Simulation summary

formula  symmetry  case  theory  remark  result  experiment
YHf3N4  Cmmm  -  DFT (PBEsol)  -  magnetic moment per atom 0.00 Bohr magnetons per atom  -
cubic GaAs  -  -  r2SCANh  without LO-TO splitting  maximum zone-center phonon frequency (no LO-TO splitting) 269 1/cm  highest zone-centre phonon = 269.1 cm⁻¹ (polycrystal, 295 K, micro-Raman)
ordered ZnSe0.75S0.25  R3m  -  derived from AMSET without the carriers' screening of phonons (r2SCAN's bands fitted to HSE06's, with spin-orbit coupling), and from the phonons' Boltzmann equation (r2SCAN+rVV10)  -  n-type zT_max at 900 K with κ_lat extrapolated from 300 K 0.098  -
ordered In0.5Al0.5N  Pmc21  -  r2SCAN+rVV10  -  pressure coefficient of the mean refractive index -4.78 10⁻³ per GPa; max. stress optical coefficient (SOC) 4.40 per TPa; maximum acousto-optical figure of merit n⁶p²/(ρv³) for longitudinal sound waves 3.01 10⁻¹⁵ s³/kg; maximum Brillouin figure of merit n⁷p²/(ρv) 201 10⁻⁹ m² s/kg  -
Sr2AlNbO6  Fm-3m  -  DD-r2SCANH with spin-orbit coupling  -  DD-r²SCANH direct–fundamental gap difference Eg,dir − Eg 0.00 eV  -
zinc blende MgS  -  temperature: 300, mass of: S, mass: 27.9  Boltzmann equation in r2SCAN, with S's mass set to 27.9  -  wave-like tunneling fraction of the lattice thermal conductivity at room temperature from the Boltzmann transport equation in r2SCAN with the mass of one element altered 0.00 %; four-phonon contribution to the total scattering rate of heat-carrying phonons at room temperature with one element's mass modified (BTE, r2SCAN) 12.0 %; phonon mean free path at 50% cumulative lattice thermal conductivity at room temperature (BTE, r2SCAN, one element's mass changed) 66.8 nm; κL along a at room temperature (BTE, r2SCAN, one element's mass modified) 43.47 W/(m K); b-direction κph at room temperature from the Peierls–Boltzmann equation at the r²SCAN level, with one element assigned a different atomic mass 43.47 W/(m K); κL along c at room temperature (r2SCAN BTE, mass of one atomic species changed) 43.47 W/(m K)  -
BaNi2Si2(110) slab  Cmcm  -  learned potential, on a structure that it relaxed and DFT didn't  -  CO adsorption energy E_ads by machine-learned force field (MLFF-optimised geometry, not re-optimised with DFT) -1.17 eV  -
CaZn2N2  P-3m1  -  r2SCAN+rVV10  -  magnetic moment per atom 0.00 Bohr magnetons per atom  -
Cu3N  Pm-3m  -  r2SCAN meta-GGA  -  crystallographic density Dx 6.25 g/cm³; decomposition energy (negative if stable) 242 meV per atom; cohesive energy 3.88 eV atom⁻¹  density = 5.84 g/cm³ (D0_9)
Hf4Os5Al(105) slab  P4/mmm  -  r2SCAN meta-GGA  -  workfunction 4.60 eV  -
Cu2CoSiO5  C2/c  -  r2SCAN+U  -  maximum on-site magnetic moment 2.59 μB; magnetisation μ0M 0.00 T; energy of the lowest non-ferromagnetic order relative to the ferromagnetic state -22 meV per magnetic atom  -
Ir5Sn7  I4mm  -  r2SCAN meta-GGA  -  imaginary part of the interband dielectric function averaged over 800–2500 nm 15.7; average 700–1350 nm optical absorption per particle volume for a small spherical nanoparticle in water 3.4 μm² per μm³; average 400–700 nm optical absorption per particle volume for a small spherical nanoparticle in water 10.5 μm² per μm³  -
Ni2MnGa  I4/mmm  -  r2SCAN+rVV10  -  V/N 11.8 Å^3/atom  -
Sc2SbS  R-3m  spin-orbit: if heavy  the Boltzmann equation for a metal (on r2SCAN's electron-phonon coupling, with PBEsol's spin-orbit correction)  -  ρph(300 K) 39.37 μΩ cm; ρph(300 K) along the best-conducting direction (r2SCAN, SOC-corrected where applicable) 33.81 μΩ cm; resistivity anisotropy ρ_max/ρ_min (r2SCAN, with any spin-orbit correction) 1.74; conduction-electron mean free path at room temperature calculated with r2SCAN plus any correction for spin-orbit interaction 4.5 nm; Drude relaxation time at room temperature (r2SCAN, with any spin-orbit correction) 8.4 fs; r2SCAN square-wire resistivity ρ (w = 8 nm, T = 300 K, any SOC correction included) 51.5 μΩ cm  -
Pr4Ge2I3  P-3m1  -  rev-vdW-DF2  -  formation enthalpy -1.18 eV atom⁻¹  -
Ca3Al2O6  I4/mmm  -  r2SCAN+rVV10  -  formation enthalpy -3.31 eV atom⁻¹  Ca3Al2O6 (Pa-3): formation enthalpy = -857.5 kcal/mol, or -3.38 eV/atom (298 K)
Zr4AuIn3  P4/mmm  -  the Boltzmann equation for a metal (on r2SCAN's electron-phonon coupling, with PBEsol's spin-orbit correction)  -  conduction-electron mean free path at room temperature calculated with r2SCAN plus any correction for spin-orbit interaction 7.0 nm; ρph(300 K) 27.01 μΩ cm; r2SCAN square-wire resistivity ρ (w = 8 nm, T = 300 K, any SOC correction included) 28.2 μΩ cm; Drude relaxation time at room temperature (r2SCAN, with any spin-orbit correction) 11.9 fs; resistivity anisotropy ρ_max/ρ_min (r2SCAN, with any spin-orbit correction) 3.50; ρph(300 K) along the best-conducting direction (r2SCAN, SOC-corrected where applicable) 20.58 μΩ cm  -
Na4CuO3  Cc  -  Boltzmann equation in r2SCAN+U  -  off-diagonal share of the phonon thermal conductivity at room temperature in an r2SCAN+U BTE calculation 52.58 %; average frequency-normalised phonon broadening at room temperature from r2SCAN+U Boltzmann transport calculations 7.28 %  -
GaTi3N4  Pm-3m  -  r2SCAN meta-GGA  -  magnetic moment per atom 0.00 Bohr magnetons per atom  -
Ga4GeSb2Te  I-42m  -  HSE06 hybrid DFT  -  n-type Fermi surface complexity factor Nv*K* from HSE06 2.6; effective mass m* of electrons along the axis of smallest mass from the HSE06 hybrid functional 0.14 m₀; HSE06 electron effective mass along the heaviest direction 0.15 m₀; minimum vertical separation between the two lowest conduction bands near the CBM (HSE06) 0.43 eV; assured electron complexity factor (HSE06) 0.9; assured conduction-band density of states effective mass at the HSE06 level 0.06 m₀  -
epsilon-Ag2V4O11  C2/m  -  r2SCAN meta-GGA  -  lattice contribution to the thermal conductivity along a at room temperature (Boltzmann transport, r2SCAN functional) 1.12 W/(m K); b-axis lattice thermal conductivity at room temperature from the Boltzmann transport equation with r2SCAN 3.14 W/(m K); c-axis lattice thermal conductivity at room temperature from the Boltzmann transport equation with r2SCAN 1.17 W/(m K); phonon MFP at 50% of cumulative κL at room temperature from the Boltzmann transport equation with r2SCAN 2.2 nm; average LTC at room temperature excluding isotope scattering, from r2SCAN Boltzmann transport calculations 1.88 W/(m K); four-phonon scattering fraction for heat-carrying modes at room temperature from the Boltzmann transport equation with r2SCAN 14.5 %  -
V7Ge  Im-3m  -  r2SCAN+rVV10  -  magnetic moment per atom 0.00 Bohr magnetons per atom  -
Cu2HgSiTe2Se2  Fmm2  -  r2SCANh  -  computed band-gap energy 0.70 eV  -
CuMg2O3  Immm  -  r2SCAN+U  -  crystallographic density Dx 4.74 g/cm³; decomposition energy (negative if stable) 66 meV per atom  -
Fe3Co4Ge  P4/mmm  -  r2SCAN meta-GGA  -  formation enthalpy -0.21 eV atom⁻¹  -
Mg3V2O8  Cmce  -  r2SCAN meta-GGA  -  lattice contribution to the thermal conductivity along a at room temperature (Boltzmann transport, r2SCAN functional) 9.28 W/(m K); b-axis lattice thermal conductivity at room temperature from the Boltzmann transport equation with r2SCAN 8.66 W/(m K); c-axis lattice thermal conductivity at room temperature from the Boltzmann transport equation with r2SCAN 10.61 W/(m K); phonon MFP at 50% of cumulative κL at room temperature from the Boltzmann transport equation with r2SCAN 51.2 nm; average LTC at room temperature excluding isotope scattering, from r2SCAN Boltzmann transport calculations 9.57 W/(m K); four-phonon scattering fraction for heat-carrying modes at room temperature from the Boltzmann transport equation with r2SCAN 3.0 %  -
SrP  P-62m  -  perturbation theory (r2SCAN)  -  electronic contribution to the dielectric constant as entered in AMSET 6.6  -
Mg2CdTe3  Cc  -  ensemble Monte Carlo (on r2SCAN's valleys corrected by HSE06)  -  electron drift velocity reduction from E_peak to 2E_peak 36 %; peak drift velocity vp of electrons 1.43 10⁷ cm/s; E-field to attain 90% of max. electron velocity 29 kV/cm; Monte Carlo electron mobility along the field 540 cm²/(V s); field strength at which the electron drift velocity vd peaks 37 kV/cm; electron ⟨E⟩ at 100 kV/cm 0.628 eV  -
Sr3HgN  Pm-3m  -  r2SCAN meta-GGA  -  rigidity modulus 33 GPa; elastic modulus 79 GPa  -
Cu3Zr3Te8  R-3m  -  r2SCAN, with independent particles  -  imaginary refractive index k of the film at 365 nm 1.26; film refractive index at 365 nm 2.72  -
FeSi-type RuGe(110) slab  -  -  DFT (PBEsol)  -  surface energy σ 1.94 J/m²  -
ordered Mg0.25Cd0.25Zn0.5S  I-4  -  HSE06 hybrid DFT  -  computed smallest valence-to-conduction band separation at the same k-point 3.23 eV; computed energy gap including spin-orbit interaction 3.20 eV  -